## rhombohedral IrAuSe2 [R-3m]
GGA-PBEsol results
elastic stiffness constant C13: 89.74 GPa
elastic stiffness constant C33: 285.9 GPa
elastic stiffness constant C44: 13.88 GPa
Hill-averaged Poisson ratio: 0.377
longitudinal wave speed cL in a polycrystal: 3.761 km/s
polycrystalline transverse sound velocity: 1.670 km/s

## ZrAgZn [P-6m2]
RPA@r2SCAN results
heat of formation: -0.16 eV/atom

## tetragonal PbF4 [I41/amd]
r²SCAN results
remark: without LO-TO splitting
highest phonon wavenumber at q = 0 (without LO–TO splitting): 518 1/cm

## trigonal Ga3NPAs [P3m1], at 10 GPa
GGA-PBEsol results
lattice parameter a: 3.562 Å
cell length c: 8.914 Å
density: 5.578 g/cm³
nearest-neighbor distance averaged over all atoms: 2.123 Å
minimum first-shell distance around P: 2.242 Å
maximum first-shell bond length around phosphorus: 2.251 Å

## tetragonal Al3PAs2 [I-4m2]
PET-MAD-S 1.6 (machine-learned potential) results
heat of formation: -0.65 eV/atom

## Hf4PdPt3Ge4 [P-43m]
r²SCAN results
heat of formation: -1.00 eV/atom

## In2Ga2S3Se [R3m], +2% biaxial strain in the (0001) plane
rVV10 results
remark: without LO-TO splitting
highest phonon wavenumber at q = 0 (without LO–TO splitting): 287 1/cm

## tetragonal AlBa [I4/mmm]
PET-OMAD-S (machine-learned potential) results
cell volume per atom: 32.7 Å3/atom

## tetragonal CdMgCa10 [I4/mmm]
GGA-PBEsol results
lattice parameter a: 5.517 Å
cell length c: 28.85 Å
density: 2.033 g/cm³
nearest-neighbor distance averaged over all atoms: 3.579 Å

## Ga2Al2PN3 [R3m]
HSE12s results
DOS within ~0.2 eV of EF: 0.066 states/eV per atom

## cubic Ir4ErSr [F-43m]
r²SCAN results
elastic stiffness constant C44: 73.90 GPa
largest local spin magnetic moment μ_spin: 2.911 μB
Hill-averaged Poisson ratio: 0.348
longitudinal wave speed cL in a polycrystal: 4.190 km/s
polycrystalline transverse sound velocity: 2.023 km/s
Debye characteristic temperature from elastic data: 257.1 K

## cubic AgLa2Si [Fm-3m]
MS0 results
cell volume per atom: 26.4 Å3/atom

## tetragonal Mo5Ti3 [P4mm]
HSE results
remark: doubtful
DOS within ~0.2 eV of EF: 0.697 states/eV per atom

## Ga4PAsSb2 [R3m], at 1.5 GPa
GGA-PBEsol results
minimum optical phonon frequency ω_min at the Γ point (imaginary modes negative): 37.31 1/cm

## BaAlAu2Zn [I-4m2]
MACE-MPA-0 (machine-learned potential) results
G_Hill: 18.71 GPa
E_Hill: 49.82 GPa
elastic stiffness constant C11: 82.71 GPa
elastic stiffness constant C12: 31.70 GPa
elastic stiffness constant C13: 42.36 GPa
elastic stiffness constant C33: 52.42 GPa

## tetragonal ZnAu2Cu [I-4m2]
GGA-PBEsol results
bulk modulus B0: 157 GPa

## hexagonal PdSrSb [P63/mmc]
GGA-PBEsol results
DOS within ~0.2 eV of EF: 0.830 states/eV per atom
G_Hill: 25.30 GPa
E_Hill: 66.67 GPa
elastic stiffness constant C11: 127.5 GPa
elastic stiffness constant C12: 81.87 GPa
elastic stiffness constant C13: 31.63 GPa

## rhombohedral NiIr [R-3m]
LDA results
DOS within ~0.2 eV of EF: 1.487 states/eV per atom
average vF: 3.552 10⁵ m/s
ħω_p (directional average): 7.667 eV
ωp (basal plane): 7.757 eV
ωp ∥ c: 7.485 eV
direction-averaged resistivity scaling figure of merit (ρ0λ): 4.155 10⁻¹⁶ Ω m²

## NiAs-type TiS
SevenNet-0 (machine-learned potential) results
remark: without LO-TO splitting
highest phonon wavenumber at q = 0 (without LO–TO splitting): 391 1/cm

## orthorhombic VCu2RbS4 [Ama2], +2.25% shear strain between [100] and [010]
HSE results
minimum optical phonon frequency ω_min at the Γ point (imaginary modes negative): 38.76 1/cm

## AuCdGaTe3 [Cm]
MACE-MPA-0 (machine-learned potential) results
remark: without LO-TO splitting
highest phonon wavenumber at q = 0 (without LO–TO splitting): 185 1/cm

## orthorhombic GaFe [Cmcm]
BEEF-vdW results
remark: not the ground state
total magnetic moment per atom: 1.01 μB/atom

## triclinic Ca2Br7Cl [P1]
GGA-PBEsol results
hole conductivity effective mass (directional harmonic mean): 1.439 m_e
G_Hill: 7.90 GPa
E_Hill: 20.17 GPa
maximum zone-centre vibrational frequency of the computational cell: 285.2 1/cm
ΔE_mix vs. P-1 CaCl4 and P-1 CaBr4: 22.70 meV atom⁻¹
Hill-averaged Poisson ratio: 0.277

## Zn3Cu [P63/mmc]
WC results
computed VBM–CBM gap: 0.00 eV

## orthorhombic TiNa2K2Te4 [C222], +2% biaxial strain in the (100) plane
LDA results
computed VBM–CBM gap: 1.26 eV

## NaSe2F2 [C2/m]
WC results
DOS within ~0.2 eV of EF: 0.090 states/eV per atom

## In3Ga2As4P [Cm]
GGA-PBEsol results
G_Hill: 32.91 GPa
E_Hill: 83.93 GPa
maximum zone-centre vibrational frequency of the computational cell: 318.4 1/cm
ΔE_mix vs. Imm2 Ga5As4P and Imm2 In5As4P: 16.94 meV atom⁻¹
Hill-averaged Poisson ratio: 0.275
empirically predicted hardness HV: 4.969 GPa

## tetragonal Cu2BeCl4 [I-42m], at 8 GPa
r²SCAN results
minimum optical phonon frequency ω_min at the Γ point (imaginary modes negative): 55.93 1/cm

## orthorhombic GaMg2AsN4 [Pmn21]
r²SCAN results
average high-frequency dielectric constant: 4.680
static refractive index n(0) averaged over directions: 2.163

## trigonal AlIn3P2As2 [P3m1], -4.5% uniaxial strain along [1-100], other dimensions held
GGA-PBEsol results
computed minimum vertical band gap: 0.292 eV

## tetragonal Ru2LaSi2N [I4/mmm]
r2SCAN+D3(BJ) results
DOS within ~0.2 eV of EF: 0.242 states/eV per atom

## SbSI [P3m1]
PBEsol+D3(BJ) results
cell volume per atom: 28.0 Å3/atom
lab value: SbSI (Pnma): volume 29.49 Å³/atom (diffraction)